TaLiS<sub>3</sub> [C2/m]
functional: r2SCAN
net magnetic moment: 0.0 μB/atom

CuNaTe [P4/nmm], temperature: 600, doping: 20
functional: a relaxation time of 10 fs in r²SCAN with spin-orbit coupling
peak power factor with electrons at 600 K for 10 fs: 53.5 μW/(cm K²)
peak power factor with holes at 600 K for 10 fs: 23.6 μW/(cm K²)

Bi12PoO20 [I23]
functional: r2SCAN
net magnetic moment: 0.0 μB/atom

GaHgBSe<sub>4</sub> [Pc], gap: G0W0, wavelength: 589, thickness: 500
functional: an independent-particle absorption spectrum (r²SCAN+rVV10, shifted to G0W0's gap)
computed height of the onset of absorption above the band gap: 0.05 eV
refractive index at 589 nm: 3.04
birefringence at 589 nm: 0.261

Cu<sub>2</sub>SiSeS<sub>2</sub> [Imm2]
functional: r2SCAN
formation energy: -0.5 eV/atom

BiAuCs<sub>2</sub> [Cmcm], temperature: 600, carriers: electrons, doping: 19
functional: phonons at Γ and the response to a field (r²SCAN+rVV10)
static permittivity, as AMSET was given it: 11.5
polar phonon's effective energy: 8 meV

distorted infinite-layer FeCaO<sub>2</sub>
functional: HSE06
volume: 13 Å³/atom
experimental value: FeCaO2 (P4/mmm): volume 12.69 Å³/atom (diffraction)

Be<sub>2</sub>BaP<sub>2</sub> [I4/mmm]
functional: r²SCAN+rVV10
density: 4.03 g/cm³
cohesive energy: 4.30 eV/atom

W3Al10Si2 [Cm]
functional: PBE
computed band gap: 0.0 eV

KBSe2 [Fddd], compare: mixture
functional: PBEsol
volume in PBEsol: 24.87 Å³ per atom
formation energy in PBEsol: -0.587 eV per atom

Cs<sub>3</sub>BAs<sub>2</sub> [P2<sub>1</sub>/c]
functional: HSE06
computed least direct gap: 2.30 eV

CoLaC<sub>2</sub> [Amm2]
functional: r2SCAN
net magnetic moment: 0.0 μB/atom

LiGeSbTe<sub>3</sub> [P3m1]
functional: HSE06
computed least direct gap: 1.20 eV

Hf<sub>2</sub>P<sub>3</sub>Se [P4mm]
functional: r2SCAN
volume: 17 Å³/atom

Ca(BH4)2 [P42/m]
functional: r2SCAN
computed band gap: 5.7 eV

BiLuBaS<sub>4</sub> [Pnma]
functional: PBEsol
formation energy: -1.6 eV/atom

As<sub>3</sub>PS<sub>6</sub> [P1]
functional: HSE06
computed band gap: 2.4 eV

NiKPo<sub>2</sub> [R-3m]
functional: r2SCAN
net magnetic moment: 0.0 μB/atom

Ho<sub>2</sub>CuSn<sub>2</sub>Sb<sub>2</sub> [Amm2], spin-paired calculation
functional: r²SCAN+rVV10
formation energy: -0.5 eV/atom

PbTl<sub>2</sub>Sc<sub>6</sub>Y<sub>3</sub>C<sub>3</sub> [P4/mmm]
functional: r2SCAN
logarithmic mean energy of the phonons that couple in r2SCAN: 24.9 meV
product of λ and the phonons' mean square energy: 124 meV²

Mn<sub>3</sub>UB<sub>2</sub> [P6/mmm]
functional: r2SCAN
volume: 12 Å³/atom

AlCu<sub>2</sub>BSe<sub>4</sub> [I-42m]
functional: HSE06
formation energy: -0.5 eV/atom

double perovskite AgCs<sub>2</sub>AsCl<sub>6</sub>
functional: r²SCAN+rVV10
density: 3.97 g/cm³
energy above competing phases: -5 meV/atom
cohesive energy: 3.07 eV/atom

GeHPO<sub>3</sub>·H<sub>2</sub>O [P1]
functional: DD-r²SCANH with spin-orbit coupling
excess of the least direct gap over the band gap by DD-r2SCANH: 0.47 eV

La2MnCrO6 [C2/m]
functional: r²SCAN, averaged at 300 K
mean hole mass: 1.51 mₑ

PtBaP [P6<sub>3</sub>/mmc]
functional: r2SCAN
net magnetic moment: 0.0 μB/atom

germanium monotelluride [Pmc2<sub>1</sub>]
functional: HSE06
computed band gap: 0.7 eV
experimental value: GeTe (amorphous): optical gap 0.7 eV (amorphous)

silver tetrafluoroaurate [C2/m]
functional: r2SCAN
volume: 15 Å³/atom
experimental value: AgAuF4 (I4/mcm): volume 15.12 Å³/atom (diffraction)

YRa₂SbO₆ [No. 225]
functional: HSE06
computed band gap: 5.3 eV

ThYSbP [R3m]
functional: r2SCAN
formation energy: -1.5 eV/atom

Li2MgTiO4 [I-4]
functional: DD-r²SCANH
computed band gap: 8.6 eV

GaInMgLu [Pmmm]
functional: PBEsol
formation energy: -0.4 eV/atom